Calculated properties

formula  space group  case  measured  method  remark  result
Li4MgZnSiGeO8  Pm  -  -  r2SCAN+D3(BJ)  -  cell volume per atom 10.2 A^3/atom
MgY2NiAg  Cmmm  (100) biaxial strain, ε = +3%  -  PBEsol  doubtful  electronic density of states near the Fermi level (within about 0.2 eV) 0.795 states/eV per atom
Fe2CoNi  I4/mmm  -  -  MACE-MPA-0 (machine-learned potential)  -  bulk modulus K 150 GPa
HfGe3O8  C2/m  -  -  rev-vdW-DF2  -  hole eff. mass (directional harmonic avg.) 1.581 m0
NaMoS3  Pm-3m  -  -  PBEsol  doubtful: it includes the strain energy of another functional's geometry  ΔHf -0.56 eV atom⁻¹
In4Te2SeS  Pm  -  -  PBE  -  cell volume per atom 30.6 A^3/atom
In2SeS  -  sheet, -1.2% biaxial strain in its plane  -  PBEsol  without LO-TO splitting  highest optical phonon frequency at Γ 284 1/cm
CdHgS2  P-4m2  +6.75% [110]/[001] shear strain  -  Stillinger-Weber (force field)  -  ΔE vs. the undeformed cell 13.28 meV per atom; tangential stress 2.515 GPa
ZnRuAs2  R3m  -  -  PBEsol  -  electronic density of states near the Fermi level (within about 0.2 eV) 0.741 states/eV per atom; average Fermi velocity 3.751 10⁵ m/s
cubic LaAlO3  Pm-3m  -  LaAlO3 (R-3c): band gap 5.6 eV (single crystal, optical measurement)  PBE0@PBE  -  theoretical energy gap 5.81 eV
Zn2SnGeO6  R3  -  -  MACE-MPA-0+D3(BJ) (machine-learned potential)  without LO-TO splitting  highest optical phonon frequency at Γ 685 1/cm
Mg3MnO4  C2/m  -  -  PET-OMat-S (machine-learned potential)  -  bulk modulus K 144 GPa
Rb2AgInBr6  Fm-3m  (001) biaxial strain, ε = +2.4%  -  PBEsol  -  crystallographic density Dx 4.395 g/cm³; average distance from each atom to its closest neighbor 2.912 angstrom; shortest Br–neighbor distance in the first coordination shell 2.641 angstrom; d_max from Br to its first coordination shell 2.861 angstrom; εzz (z normal to the (001) plane) -1.688 %
TiN  -  (001) biaxial strain, ε = +2%  -  PET-OMAD-S (machine-learned potential)  -  ΔE vs. the undeformed cell 14.45 meV per atom; average in-plane stress (tensile positive) 11.81 GPa
Al2Se2ClBr  Pmm2  (001) biaxial strain, ε = -1.2%  -  PBE+D3(BJ)  -  theoretical smallest direct gap 1.408 eV
WSSe  R3m  -  -  PBE+D3(BJ)  -  cell volume per atom 18.6 A^3/atom